Calculated properties

| Crystal | Space group | System | Functional | Result | observed |
|---|---|---|---|---|---|
| Zr2IrZn (0 1 0) | P21/m | 8.6 Å thick | r2SCAN meta-GGA | surface energy 1.89 J/m2 | - |
| L10 TaIr | - | - | r2SCAN meta-GGA | volume 15.8 Å³/atom | TaIr (Pmma): volume 15.47 Å³/atom (diffraction) |